Calculations on GaNbF<sub>6</sub> (Fm-3m, cubic) with HSE06 hybrid DFT yield a ΔH<sub>f</sub> of -2.91 eV per atom.
With rVV10, we obtain for SnMoS<sub>4</sub> (Cm, monoclinic) a ΔH<sub>f</sub> of -0.45 eV per atom.
Calculations on TiSi<sub>3</sub>Ge<sub>4</sub> (Pm, monoclinic) with LAK (remark: doubtful: it includes the strain energy of another functional's geometry) yield a ΔH<sub>f</sub> of 0.24 eV per atom.
With r2SCAN meta-GGA, we obtain for ordered TaAs<sub>0.4</sub>P<sub>0.6</sub> (P-6m2, hexagonal) a ΔH<sub>f</sub> of -0.87 eV per atom.
With r²SCAN+SOC, we obtain for ordered LaGe<sub>0.5</sub>Si<sub>0.5</sub> (Pmc2<sub>1</sub>, orthorhombic) a ΔH<sub>f</sub> of -0.86 eV per atom.
Calculations on Ti<sub>3</sub>Mo<sub>4</sub> (R3m, rhombohedral) with r2SCAN meta-GGA yield a ΔH<sub>f</sub> of -0.10 eV per atom.
With MACE-MPA-0 (machine-learned potential), we obtain for CrCu<sub>3</sub>Te<sub>2</sub>Se<sub>2</sub> (Cmm2, orthorhombic) a ΔH<sub>f</sub> of -0.22 eV per atom.
With AM05, we obtain for InTe (Pnnm, orthorhombic) (remark: doubtful: it includes the strain energy of another functional's geometry) a ΔH<sub>f</sub> of -0.25 eV per atom. In experiments on InTe (I4/mcm), the formation enthalpy is -71.2 kJ/mol (298.15 K, direct synthesis in a calorimetric bomb).
Calculations on Ti4WCu3 (P4/mmm) with GGA-PBEsol yield a ΔH<sub>f</sub> of -0.06 eV per atom.
Calculations on Be<sub>4</sub>TeO<sub>3</sub> (P-43m, cubic) with rMS-RPBEl yield a ΔH<sub>f</sub> of -1.33 eV per atom.
Calculations on Ta<sub>2</sub>TiWSi<sub>4</sub> (Pmm2, orthorhombic) with OFR2 yield a ΔH<sub>f</sub> of -0.23 eV per atom.
With MACE-MPA-0 (machine-learned potential), we obtain for MgCuZn<sub>2</sub> (Cmmm, orthorhombic) a ΔH<sub>f</sub> of -0.07 eV per atom.
Calculations on La2YF3Br6 (C2/m) with r²SCAN+D3(BJ) yield a ΔH<sub>f</sub> of -3.06 eV per atom.
Calculations on Nb<sub>2</sub>Ru (I4/mmm, tetragonal) with GGA-PBEsol yield a ΔH<sub>f</sub> of -0.17 eV per atom.
Calculations on Hf2TiSe3Te3 (P3m1) with DFT-LDA (remark: doubtful: it includes the strain energy of another functional's geometry) yield a ΔH<sub>f</sub> of -1.02 eV per atom.
Calculations on CaZnSi (C2/m, monoclinic) with optB88-vdW (remark: doubtful: it includes the strain energy of another functional's geometry) yield a ΔH<sub>f</sub> of -0.44 eV per atom.